{"compound": "Hg3Sb2AsP3", "space_group": "P31m", "method": "HSE06+D3(BJ)", "remark": "doubtful: it includes the strain energy of another functional's geometry", "enthalpy of mixing ΔH_mix from the P3m1 end members HgAsP and HgSbP [meV/atom]": 4.097}
{"compound": "Sn2PbGeSe2Te2", "space_group": "Pm", "system": "+0.8% biaxial strain parallel to (001)", "method": "LDA", "energy difference ΔE with respect to the unstrained lattice [meV/atom]": 0.872, "direction-averaged in-plane stress σip (positive for tension) [GPa]": 0.645}
{"compound": "Zr3NbO8", "space_group": "P-43m", "method": "r2SCAN", "E_form [eV/atom]": -3.41}
{"compound": "tetragonal LaNbO4", "system": "-0.8% biaxial strain parallel to (001)", "lab value": "LaNbO4 (C2/c): optical gap = 4.35 eV (from a fit that allows for excitons, at an unstated temperature, by diffuse reflectance, on a powder)", "method": "TM", "calculated Eg^dir [eV]": 4.380}
{"compound": "NbV3Se10", "space_group": "P1", "method": "PET-OMat-S (machine-learned potential)", "vt (polycrystal) [km/s]": 2.104, "ΘD (elastic) [K]": 248.8}
{"compound": "Cu2Al2Se3S", "space_group": "C2", "method": "HSE06", "average nearest-neighbor distance around Se (CN = 4) [Å]": 2.425, "average nearest-neighbor distance around S (CN = 4) [Å]": 2.300}
{"compound": "SrCuInS3", "space_group": "Cmcm", "method": "PBEsol", "calculated Eg [eV]": 0.58}
{"compound": "Rb2SCl4IBr", "space_group": "I4mm", "method": "r²SCAN+SOC", "calculated Eg [eV]": 1.42}